* 10H-silicon carbide (P3m1), +2% uniaxial strain parallel to [0001]: GGA-PBEsol lattice constant a 3.073 Å, lattice constant c 25.68 Å, density 3.171 g/cm³, mean distance to the nearest neighbour 1.889 Å, shortest distance from Si to its first shell of neighbours 1.889 Å, longest distance from Si to its first shell of neighbours 1.922 Å; vs experimental value: unstrained SiC (10H, P3m1): a = 3.08, c = 25.18 Å; unstrained SiC (mixed 4H and 6H, P63mc): density 3.21 g/cm³ (ceramic, sintered with 1.5 wt% C added, about 0.6 wt% O in powder)
* SnSi4C5 (R3m), +3% biaxial strain in the (0001) plane, other dimensions held: DFT-LDA hole mass (harmonic mean over directions) 0.638 m_e, energy relative to the unstrained cell 32.22 meV/atom, mean in-plane stress, positive in tension 14.55 GPa
* PbSnSSe (Pmm2), uniaxial [001] strain of -4.5%, laterally clamped: AM05 calculated band gap 0.00 eV
* Hf<sub>2</sub>TiN<sub>3</sub> (C2/m), uniaxial [001] strain of +3.6%, laterally clamped: GGA-PBE mean distance to the nearest neighbour 2.201 Å, shortest distance from Hf to its first shell of neighbours 2.193 Å, longest distance from Hf to its first shell of neighbours 2.311 Å
* Li2PtC2 (P-3m1): GGA-PBE elastic constant C44 11.40 GPa, Poisson's ratio (Hill average) 0.302
* epsilon-InSe (P-6m2), -2% biaxial strain in the (0001) plane: PBE+D3(BJ) lowest optical phonon at the zone centre (negative if imaginary) 19.14 cm⁻¹
* Sr2ZrNbO6 (P4/mmm), started as P4/mmm: SCAN density of states within about 0.2 eV of the Fermi level 0.228 states/eV per atom
* W<sub>3</sub>MoO<sub>12</sub> (I4mm), pressure: 6 GPa: r²SCAN change in volume -3.413 %
* Ti<sub>3</sub>Mo<sub>3</sub>CN<sub>5</sub> (P3m1): MACE-MPA-0 (machine-learned potential) energy of formation -0.93 eV/atom
* Cs<sub>2</sub>Tl<sub>2</sub>I<sub>3</sub>Cl<sub>3</sub> (R3m), (0001)-plane biaxial strain: +0.5%: GGA-PBEsol calculated smallest direct gap 0.989 eV
* Al<sub>3</sub>NSb<sub>2</sub> (P3m1), (0001)-plane biaxial strain: -1.2%: r2SCAN+rVV10 calculated band gap 0.00 eV
* Cu<sub>3</sub>In<sub>2</sub>ScO<sub>6</sub> (C2/m): MACE-MPA-0 (machine-learned potential) bulk modulus 115 GPa
* Zn<sub>6</sub>S<sub>3</sub>SeTe<sub>2</sub> (P3m1), (0001)-plane biaxial strain: -0.8%: GGA-PBE hole mass (harmonic mean over directions) 0.310 m_e
* WMoS2Te2 (Cm), +0.75% biaxial strain in the (100) plane: DFT-LDA volume 21.2 Å³/atom
* CSi<sub>2</sub> (P3m1): r²SCAN volume 12.8 Å³/atom
* DyGdPt (Pnma): PBE+U volume 25.7 Å³/atom
* Tl<sub>3</sub>BiF<sub>6</sub> (Fm-3m): GGA-PBE calculated band gap 1.76 eV
* zinc-blende BeSe (F-43m): GW (G0W0 from PBE) calculated smallest direct gap 5.812 eV; vs experimental value: smallest direct gap 5.5 eV (zincblende, direct gap at zone centre)
* Sr<sub>2</sub>SbNbO<sub>6</sub> (P4/mmm): GGA-PBE density of states within about 0.2 eV of the Fermi level 0.183 states/eV per atom
* HfSnSSe3 (P3m1), +1.5% biaxial strain in the (0001) plane: PBE+D3(BJ) calculated band gap 0.50 eV
* Li<sub>3</sub>Cd (Fm-3m): GGA-PBEsol density of states within about 0.2 eV of the Fermi level 0.442 states/eV per atom, mean Fermi velocity 7.856 10⁵ m/s, shear modulus (Hill average) 9.31 GPa, Young's modulus (Hill average) 24.77 GPa, elastic constant C11 27.54 GPa, elastic constant C12 22.79 GPa
* Hf<sub>2</sub>ZrS<sub>6</sub>, 2D sheet, ε<sub>biax</sub> = +2% in plane: HSE06@PBE electron affinity 4.67 eV
* magnesium sulfide (P6<sub>3</sub>mc), (0001)-plane biaxial strain: +1%: GGA-PBEsol volume 22.8 Å³/atom; vs experimental value: unstrained MgS (Fm-3m): volume 17.61 Å³/atom (diffraction)
* GaAlAsSb (P3m1): GGA-PBE lowest optical phonon at the zone centre (negative if imaginary) 50.04 cm⁻¹